Calculated properties

According to HSE06, orthorhombic SnBr$_2$ (tin(II) bromide) in Pnma has a calculated band gap of 3.14 eV. When it is measured, the band gap is 3.4 eV (powder, 300 K, diffuse reflectance).

According to HSE06, trigonal Sn$_3$Zn$_2$CdSe$_3$Te$_3$ in P31m has a calculated band gap of 1.58 eV.

According to HSE06, PbCd3S3Se in R3m has a calculated band gap of 1.84 eV.

At the HISS level, rhombohedral C$_4$F$_6$ in R-3m (+1% biaxial strain parallel to (0001)) shows a calculated band gap of 8.53 eV.